First-principles data

Crystal & Symmetry & System & Functional & Remark & Calculated minimum vertical band gap [eV] & experiment \\
\hline
CdSe (cadmium selenide) & P63mc, hexagonal & - & DFT (PBE) & - & 0.588 & CdSe (hexagonal, P63mc): band gap 1.7 eV \\
Y2ScInN4 & P2/m & - & DFT (PBEsol) & - & 0.712 & - \\
BN & Fmm2 & -3.6% biaxial strain in the (010) plane, other dimensions held & GLLB-SC & - & 7.556 & BN (hexagonal (h-BN), P63/mmc): smallest direct gap 6.45 eV (film, doped, 300 K, photocurrent excitation spectroscopy) \\
NaO (sodium peroxide) & Immm, orthorhombic & - & HSE06@PBE & - & 4.083 & - \\
ordered LiTa0.5Nb0.5O3 & Pmm2, orthorhombic & - & PBE0@PBE & - & 4.651 & - \\
ordered GeS0.25Se0.625Te0.125 & Pm, monoclinic & - & HSE06@PBE & - & 1.076 & - \\
orthorhombic tridymite (SiO2) & C2221 & - & DFT-LDA & - & 5.522 & SiO2 (P42/mnm): optical gap 8.75 eV (single crystal, 290 K, optical absorption threshold) \\
In2PAs & Cm & - & PBE+D3(BJ) & doubtful: the gap is so narrow that the bands may be crossed or inverted & 0.022 & - \\
LaAgO2 & R-3m, rhombohedral & -1% strain applied along the [0001] axis & HSE06@PBE & - & 4.351 & - \\
ZnSn3O4 & P4mm, tetragonal & at the lattice parameters of CdSn3O4 & HSE06@PBE & - & 2.345 & - \\
ordered Sn0.5Ge0.5Sb2Te4 & - & two-dimensional crystal & rSCAN & - & 0.495 & - \\
ferroelectric lithium tantalate & - & - & GW (G0W0@PBE) & - & 5.417 & smallest direct gap 4.9 eV (298 K) \\
AlB2N3 & P63mc, hexagonal & (0001) in-plane biaxial strain of +0.5% & DFT (PBEsol) & - & 4.955 & - \\
Sr2OBr2 & Cmmm & on the lattice of Sr2OCl2 & DFT (PBEsol) & - & 3.285 & - \\
Ge2SbAlTe5 & P3m1, trigonal & (0001) in-plane biaxial strain of +2% & rev-vdW-DF2 & doubtful: the gap is so narrow that the bands may be crossed or inverted & 0.353 & - \\
InAlO3 & R32, rhombohedral & +2.25% strain applied along the [0001] axis & GW (G0W0@PBE) & - & 4.526 & - \\
In2GaAlO6 & P-6m2 & at 8 GPa & HSE06@PBE & - & 4.391 & - \\
ordered GeS0.5Se0.5 & P21/m, monoclinic & under +3% shear between [100] and [010] & rev-vdW-DF2 & - & 1.091 & unstrained GeS0.5Se0.5 (alloy, Pnma): smallest direct gap 1.38 eV (polarised absorption and photoreflectance) \\
SnSSe & P63mc, hexagonal & (0001) in-plane biaxial strain of +0.8% & GW (G0W0@PBE) & - & 1.469 & - \\
CsAsF6 (cesium hexafluoroarsenate) & R-3, rhombohedral & at the lattice parameters of RbAsF6 & HSE06 hybrid DFT & - & 8.063 & - \\
W2MoO9 & Cmmm, orthorhombic & - & HSE06@PBE & - & 2.555 & - \\
10H-ZnS & P63mc & - & HSE06@PBE & - & 3.416 & ZnS (zincblende, F-43m): band gap 3.68 eV (300 K) \\
hexagonal tungstic oxide & P6/mmm, hexagonal & +3% strain applied along the [1-100] axis & HSE06@PBE & - & 2.770 & unstrained WO3 (P21/c): smallest direct gap 3.5 eV (direct optical gap, photoelectrochemical) \\
Sn3S2Se4 & R3, rhombohedral & pressurized to 0.5 GPa & GW (G0W0@PBE) & - & 1.329 & - \\
K5NaSe3 & P-62m, hexagonal & pressurized to 6 GPa & WC & - & 1.058 & - \\
YTaO4 (yttrium tantalate) & Cmmm, orthorhombic & - & r2SCAN0 & - & 5.284 & YTaO4 (C2/c): optical gap 5.0 eV (single crystal, absorption edge from Tauc plots of polarized transmittance) \\
Zn3SSe2 & P3m1 & +1% uniaxial strain along [1-100], other dimensions held & PBE+D3(BJ) & - & 1.393 & - \\
zinc-blende gallium(III) nitride & - & - & GW (G0W0@LDA) & - & 2.778 & band gap 3.3 eV (cubic) \\
LuTa3O9 & P21/m, monoclinic & (100) in-plane biaxial strain of -2.25% & HSE06@PBE & - & 5.563 & - \\
ordered Cd0.75Hg0.25S & P3m1, trigonal & +1% strain applied along the [11-20] axis & PBE0@PBE & - & 2.152 & - \\
rutile titania & P42/mnm, tetragonal & under uniaxial strain of +2% in the [100] direction, other dimensions fixed & revPBE & - & 1.817 & unstrained TiO2 (rutile, P42/mnm): smallest direct gap 3.2 eV \\
orthorhombic indium monosulfide & - & - & GW (G0W0@PBE) & - & 2.214 & smallest direct gap 2.44 eV (single crystal, 300 K, optical measurements) \\